compound	space group	system	theory	remark	result	measured
BaSrCdPBi (100) surface	Cmc21, No. 36	film thickness 9.2 Å	HISS	-	ionization energy 3.72 eV	-
AcYTl2Se4	P2/m, No. 10	point defect Hg_Tl (site 1 of 2), site fraction 1/8	rVV10	doubtful: the moment doesn't fit the electron count, so bands are partly filled on this k-mesh	total magnetic moment per cell 0.663 Bohr magnetons; largest atomic spin magnetic moment 0.173 Bohr magnetons	-
tungsten monoboride (WB)	C2/c, No. 15	-	SOGGA11	-	average DOS within approximately ±0.4 eV of the Fermi level 0.373 states/eV per atom	-
Ca3AgIn2	P4/mmm	(110) surface, 5.2 Å film	r²SCAN+SOC	doubtful	E_vac − EF 2.95 eV	-
SrTe3	P-421m	-	r²SCAN+rVV10	-	optical absorption threshold at 10 per micron 1.589 eV; reflectivity R(λ = 589 nm) 49.09 %; real part of the complex refractive index at 589 nm 4.533; 589 nm extinction coefficient 2.236; real part of the complex refractive index at 193 nm 1.434; 193 nm extinction coefficient 1.760	-
W3MoCrN5	P3m1	Sn substituting for Mo, 1 in 4	GGA-PBEsol	-	unit-cell edge length a 2.830 Å; lattice constant c 14.14 Å; avg. dopant–NN distance (6 neighbors) 2.326 Å; volume change per atom 1.735 %	-
Cs3RhF6	R-3, No. 148	point defect K_Cs (site 1 of 2), site fraction 1/9	SOGGA11	doubtful	substitution energy -0.20 eV	-
Sc2HfIn3	P4/mmm, No. 123	-	GGA-PBEsol	without LO-TO splitting	maximum zone-center phonon frequency (no LO-TO splitting) 206 1/cm	-
Tl3SeF	P21/m	(010) surface, 8.5 Å film	BEEF-vdW	-	electron affinity χ 2.82 eV	-
La3Si2C2 (100) surface	I4/mmm, No. 139	film thickness 3.8 Å	r²SCAN	-	mean nearest-neighbour (NN) spacing 2.135 Å; separation of the film's two opposite outermost atomic planes 2.945 Å; minimum atomic pair distance r_min 1.777 Å	-
In2Ga4Te3S3	Cm, No. 8	-	SCAN+rVV10	-	ΔHf -0.49 eV per atom	-
Ga2Se2Te	Cc, No. 9	point defect V_Te^{×}, 40-atom supercell	DD-RSH-CAM	-	theoretical largest eigenvalue gap in the neighborhood of the Fermi level 1.921 eV; theoretical ε(lowest unoccupied) − ε(highest occupied) 1.921 eV	-
MgCdZn4P4	C2/m, No. 12	-	r²SCAN	-	mean bond length at the Mg site for 6-fold coordination 2.793 Å; mean bond length at the Cd site for 6-fold coordination 2.814 Å	-
Hf2Mo3Si	P63/mmc, No. 194	point defect Si_Hf^{×}, 36-atom supercell	OFR2	-	average DOS within approximately ±0.4 eV of the Fermi level 0.686 states/eV per atom	-
GeSi2	I41/amd	(100) surface, 7.8 Å film, hydrogen-capped	LDA	-	electron affinity χ 3.28 eV	-
NbPt4Pd2	C2/m	-	HSE12	-	average DOS within approximately ±0.2 eV of the Fermi level 0.506 states/eV per atom	-
Ta3Ni2	I4/mmm	-	GGA-PBEsol	-	ΔHf -0.18 eV per atom	-
Sc4PtAu3	Pmmm	neutral Sc vacancy (next to 4 Au and 4 Pt), 32-atom cell, from the pure elements	HSE	doubtful: it includes the strain energy of another functional's geometry	ΔEf 1.67 eV	-
CdZn4Se2Te3 (11-20) surface	R3m, No. 160	film thickness 4.2 Å	PET-OMat-S (machine-learned potential)	-	surface energy 0.14 J m⁻²	-
barium disilicide (BaSi2)	P4332, No. 212	point defect Se_Si, site fraction 1/32	B3PW91	doubtful	theoretical largest eigenvalue gap in the neighborhood of the Fermi level 0.811 eV; theoretical ε(lowest unoccupied) − ε(highest occupied) 0.811 eV	undoped BaSi2 (Pnma): band gap = 1.3 eV
MoNiB2	P21/m	-	LDA	-	average DOS within approximately ±0.2 eV of the Fermi level 0.259 states/eV per atom	-
U2AsN2	P-3m1, No. 164	-	HSE	-	largest atomic spin magnetic moment 1.276 Bohr magnetons	ordered moment = 1.6 μB (for U, 4 K, neutron diffraction)
ZrW6B7	C2/c, No. 15	distant dopant pair	GGA-PBEsol	doubtful	pairwise interaction energy ΔE_int (positive = repulsive) 0.034 eV	-
Ta4SnC2As (11-20) surface	P-6m2, No. 187	film thickness 8.1 Å	r²SCAN+SOC	-	E_vac − EF 4.24 eV	-
lanthanum vanadate (LaVO4)	P21/c, No. 14	-	r²SCAN	-	theoretical largest eigenvalue gap in the neighborhood of the Fermi level 3.923 eV; theoretical ε(lowest unoccupied) − ε(highest occupied) 3.923 eV	optical gap = 3.4 eV (roughly, from a Tauc plot that assumes an indirect gap, at room temperature, by diffuse reflectance, on a polycrystal)
Sn2STe	Pmc21	(010) surface, 4.6 Å film	HSE	-	electron affinity χ 3.75 eV	-
TaMo3Ge4Si4	Pm, No. 6	-	optB88-vdW	doubtful: it includes the strain energy of another functional's geometry	ΔHf -0.20 eV per atom	-
HfTi2SiO8	P2, No. 3	-	RS-DDH	-	theoretical largest eigenvalue gap in the neighborhood of the Fermi level 4.418 eV; theoretical ε(lowest unoccupied) − ε(highest occupied) 4.418 eV	-
cadmium silicon phosphide (CdSiP2)	I-42d, No. 122	point defect Ga_Cd, 10% Ga doping	r²SCAN+D4+SOC	-	theoretical largest eigenvalue gap in the neighborhood of the Fermi level 1.481 eV; theoretical ε(lowest unoccupied) − ε(highest occupied) 0.000 eV	undoped CdSiP2 (chalcopyrite, I-42d): band gap = 2.2 eV (298 K)
CdGa2HfO6	P-3m1, No. 164	-	r²SCAN	-	average electron effective mass 0.31 m_e	-
YSO (110) surface	Cmce, No. 64	film thickness 7.7 Å	GGA-PBEsol	-	surface energy 1.18 J m⁻²	-
Rb5Cl4I (100) surface	C2/m, No. 12	film thickness 13.6 Å	vdW-DF2	-	theoretical Eg 2.74 eV	-